First-principles data

1. CaH2Se2 in P-3m1, on the lattice of CaH2S2: MS1 calculated energy gap 3.11 eV
2. MgLu2B6 in P6/mmm, P6/mmm atomic arrangement with 67% mixed pairs: WC calculated energy gap 0.00 eV
3. Ni3GeS2 in P63/mmc: rev-vdW-DF2 calculated energy gap 0.00 eV
4. Mg4In3Ge in P4/mmm: PBEsol calculated energy gap 0.00 eV
5. HfAuNi4 in F-43m: PBEsol+DMFT calculated energy gap 0.00 eV
6. UCo4Sn in F-43m, +1% uniaxial strain along [111]: HISS calculated energy gap 0.00 eV
7. Cs2TaOBr5 in I4mm, on the lattice of Cs2TaOCl5: HSE06 calculated energy gap 2.99 eV
8. tetragonal CHN: LDA calculated energy gap 6.03 eV
9. Ti8FeCo3In4 in P1, at 8 GPa: LDA calculated energy gap 0.00 eV
10. Cu2CdGeS2Te2 in Fmm2: SOGGA calculated energy gap 0.00 eV
11. MoAl5 in P6322: PBEsol calculated energy gap 0.00 eV
12. C10H10Br4N2Pt in C2/m: evGW0@r2SCAN calculated energy gap 2.84 eV
13. KGaSiS4 in I-4, I-4 atomic arrangement with 33% mixed pairs: r2SCAN calculated energy gap 2.98 eV
14. AsTe in Fm-3m, +1% uniaxial strain along [001], other dimensions held: r2SCAN+D3(BJ) calculated energy gap 0.00 eV
15. Co3NiAl6 in Amm2: PBEsol calculated energy gap 0.00 eV
16. Pt4CuZn3 in I4/mmm, +3% biaxial strain in the (110) plane: r2SCAN calculated energy gap 0.00 eV
17. neptunium tetrachloride (NpCl4) in I41/amd: PBEsol (remark: doubtful) calculated energy gap 0.00 eV
18. 21H-silicon carbide in P3m1, (0001) plane strained biaxially by -1.5%: r2SCAN-L calculated energy gap 1.85 eV; vs experiment: unstrained SiC (α, P63mc): band gap = 3.0 eV (300 K, indirect)
19. D022 vanadium trialuminide, +2% (110) biaxial strain, out-of-plane dimension fixed: HSE06 calculated energy gap 0.00 eV
20. Mg5CdS2Se4 in P1: revM11 calculated energy gap 8.10 eV
21. SiGeO4 in I-4: CAM-B3LYP calculated energy gap 9.94 eV
22. chalcopyrite silver gallium selenide in I-42d, under 2 GPa pressure: revPBE0 calculated energy gap 2.22 eV; vs experiment: AgGaSe2 (I-42d) at ambient pressure: band gap = 1.76 eV (powder, room-temperature reflectance)
23. Cu4Si in I4/m: HSE06 calculated energy gap 0.00 eV
24. Sn2LaPt in Cmcm: r2SCAN+SOC calculated energy gap 0.00 eV
25. CaGa2SiO6 in Cc: PBEsol calculated energy gap 3.37 eV
26. rubidium lead bromide (RbPbBr3) in R-3c: HSE06 calculated energy gap 2.85 eV
27. dhcp Al in P63/mmc: SCAN calculated energy gap 0.00 eV; vs experiment: Al (Fm-3m): band gap = 0 eV (a metal, no gap)
28. Ca3GeO in Imma, +2.25% uniaxial strain along [010]: LAK calculated energy gap 0.28 eV; vs experiment: unstrained Ca3GeO (Imma): band gap = 0.8 eV (powder, diffuse reflectance)
29. MgSn3Zn2O6 in Cmm2: HSE06+D3(BJ) calculated energy gap 1.19 eV
30. Ge3Bi2Te6 in R3m, under 6 GPa pressure: r2SCAN+rVV10 calculated energy gap 0.00 eV; vs experiment: Ge3Bi2Te6 (R-3m) at ambient pressure: band gap = 0.24 eV (0 K)
31. AuZn2 in Immm: r2SCAN calculated energy gap 0.00 eV
32. Mo2Cr2C3 in C2/m, [010] axis strained uniaxially by +0.75%: PBEsol calculated energy gap 0.00 eV